Simulation summary

With r2SCAN0, we obtain for Li2GeO3 (space group Cmc21) (remark: without LO-TO splitting) a highest Γ-point phonon frequency of 846 cm^-1.
Calculations on 1T-S2Zr with HSEsol (remark: without LO-TO splitting) yield a highest Γ-point phonon frequency of 342 cm^-1. Experiment gives S2Zr (P-3m1) a highest zone-centre phonon of 335 cm⁻¹ (Raman at room temperature).
With r2SCAN+rVV10, we obtain for δ-NTi (remark: without LO-TO splitting) a highest Γ-point phonon frequency of 531 cm^-1.
With r2SCANh, we obtain for sellaite (F2Mg) (remark: without LO-TO splitting) a highest Γ-point phonon frequency of 523 cm^-1. As measured, it has a highest zone-centre phonon of 511.2 cm⁻¹ (rutile, single crystal, 300 K, Raman spectroscopy).
Calculations on chalcopyrite GeP2Zn with vdW-DF3-opt2 (remark: without LO-TO splitting) yield a highest Γ-point phonon frequency of 380 cm^-1. Experimentally, GeP2Zn (I-42d) has a highest zone-centre phonon of 399 cm⁻¹ (optical phonon spectroscopy).
With BEEF-vdW, we obtain for orthorhombic FeO3Y (remark: without LO-TO splitting) a highest Γ-point phonon frequency of 550 cm^-1.
With BLYP, we obtain for ZrS3 (space group P21/m) (remark: it relaxed far from the starting structure; without LO-TO splitting) a highest Γ-point phonon frequency of 500 cm^-1. Measurements on it find a highest zone-centre phonon of 527 cm⁻¹ (298 K, Ag mode, Raman).
With SCAN, we obtain for tetragonal MoO4Sr (remark: without LO-TO splitting) a highest Γ-point phonon frequency of 904 cm^-1. Measurements on MoO4Sr (I41/a) find a highest zone-centre phonon of 888 cm⁻¹ (spontaneous Raman).
Calculations on perovskite F3KMg (space group Pm-3m) with r2SCANh (remark: without LO-TO splitting) yield a highest Γ-point phonon frequency of 478 cm^-1. Experiment gives it a highest zone-centre phonon of 457 cm⁻¹ (at room temperature, by far-infrared reflectivity, on a single crystal).
Calculations on magnetite (Fe3O4) (space group Fd-3m) with r2SCAN+U, harmonic (remark: without LO-TO splitting) yield a highest Γ-point phonon frequency of 681 cm^-1. Measurements on it find a highest zone-centre phonon of 670 cm⁻¹ (cubic spinel (above Verwey transition), single crystal, 150 K, polarized Raman scattering).
Calculations on BaMnO3 (space group P63mc) with AM05 (remark: without LO-TO splitting) yield a highest Γ-point phonon frequency of 663 cm^-1. When BaMnO3 (P63mc) is measured, the highest zone-centre phonon is 660 cm⁻¹ (single crystal, 295 K, Raman).
Calculations on spinel CdCr2O4 (space group Fd-3m) with DFT-r2SCAN (remark: without LO-TO splitting) yield a highest Γ-point phonon frequency of 691 cm^-1. As measured, CdCr2O4 (Fd-3m) has a highest zone-centre phonon of 647 cm⁻¹ (cubic spinel, single crystal, 290 K, Raman scattering).
With HSEsol, we obtain for rocksalt BrLi (remark: without LO-TO splitting) a highest Γ-point phonon frequency of 172 cm^-1. Experiment gives BrLi (Fm-3m) a highest zone-centre phonon of 171 cm⁻¹ (film, 295 K, far-infrared transmission minimum).
With HSE06+D3, we obtain for T′-phase CuNd2O4 (remark: without LO-TO splitting) a highest Γ-point phonon frequency of 536 cm^-1. Measurements on CuNd2O4 (I4/mmm) find a highest zone-centre phonon of 510 cm⁻¹ (single crystal, 300 K, infrared reflectance).
With PBE+D3, we obtain for xenotime O4PYb (remark: without LO-TO splitting) a highest Γ-point phonon frequency of 1019 cm^-1. Experimentally, O4PYb (I41/amd) has a highest zone-centre phonon of 1065 cm⁻¹ (295 K, micro-Raman).
Calculations on EuF2 (space group Fm-3m) with rev-vdW-DF2 (remark: without LO-TO splitting) yield a highest Γ-point phonon frequency of 278 cm^-1.